MgLaNi2Sb2 [P-3m1] by SevenNet-0 (machine-learned potential) -> volume per atom 20.6 Å3/atom
SnSi4C2Ge3 [Imm2] by DFT-r2SCAN -> volume per atom 17.3 Å3/atom
GeSb2Se4 [R-3m, no. 166], uniaxial strain ∥ [0001]: -1.5% by rVV10 -> volume per atom 26.7 Å3/atom
NiIr3Co4 [C222, no. 21] by DFT-PBEsol (remark: doubtful: it relaxed to a cell whose proportions differ from the given one's by over 8%) -> volume per atom 11.8 Å3/atom
Cr3MnSn2 [P4mm, no. 99] by DFT-PBEsol -> volume per atom 13.8 Å3/atom
TiWAl [Fmm2] by r2SCAN+SOC -> volume per atom 15.9 Å3/atom
AgYPd2 [P4/mmm, no. 123] by TM -> volume per atom 18.1 Å3/atom
HfNi4 [I4/m, no. 87] by DFT-r2SCAN -> volume per atom 12.3 Å3/atom
BiCuSeO [P4/nmm, no. 129], biaxial ε∥ = -1.5%, (001) plane by DFT-r2SCAN -> volume per atom 17.1 Å3/atom
CoPtNiSi3 [R3m] by DFT-PBEsol -> volume per atom 13.4 Å3/atom
BaAg2GeSSe3 [P1, no. 1], uniaxial strain ∥ [100]: +1% by PET-OMat-S (machine-learned potential) -> volume per atom 27.3 Å3/atom
Ga3Al2Sb5 [C2] by r2SCAN+D4 -> volume per atom 28.8 Å3/atom
Y2FeZnC [P4/mmm, no. 123], uniaxial strain ∥ [110]: +2.4% by vdW-DF3-opt1 -> volume per atom 17.6 Å3/atom
CdZn4S2Te3 [R3m, no. 160], biaxial ε∥ = +1.6%, (10-10) plane by Stillinger-Weber (force field) -> volume per atom 26.4 Å3/atom
NbIrIn [P-62m] by PET-OMat-S (machine-learned potential) -> volume per atom 17.6 Å3/atom
SrZrP2O8 [C2/m, no. 12] by r2SCAN+D3(BJ) -> volume per atom 13.7 Å3/atom
SC16 GaAs by GFN1-xTB (tight binding) -> volume per atom 22.1 Å3/atom; vs expt.: GaAs (F-43m): volume = 22.59 Å³/atom (diffraction)
PbS2 [Pnnm, no. 58] by DFT-PBEsol -> volume per atom 27.3 Å3/atom
Ba2ErPO6 [Fm-3m, no. 225], uniaxial strain ∥ [110]: +1.6% by PET-OMat-S (machine-learned potential) -> volume per atom 13.2 Å3/atom
B3 ZnO, uniaxial strain ∥ [001]: +2.4% by DFT (LDA) -> volume per atom 11.4 Å3/atom; vs expt.: unstrained ZnO (P63mc): volume = 11.90 Å³/atom (298 K, diffraction)
Ga4PAs2Sb [I-4] by WC -> volume per atom 23.7 Å3/atom
rutile-type ZrO2 [P4_2/mnm, no. 136], external pressure of 4 GPa by HSEsol -> volume per atom 12.3 Å3/atom; vs expt.: ZrO2 (P21/c) at ambient pressure: volume = 11.72 Å³/atom (diffraction)
BaMg2Au [Cmcm, no. 63] by DFT-HSE06 -> volume per atom 28.7 Å3/atom
FeSi2 [Fm-3m, no. 225] by DFT-PBEsol -> volume per atom 12.7 Å3/atom; vs expt.: FeSi2 (P4/mmm): volume = 12.47 Å³/atom (diffraction)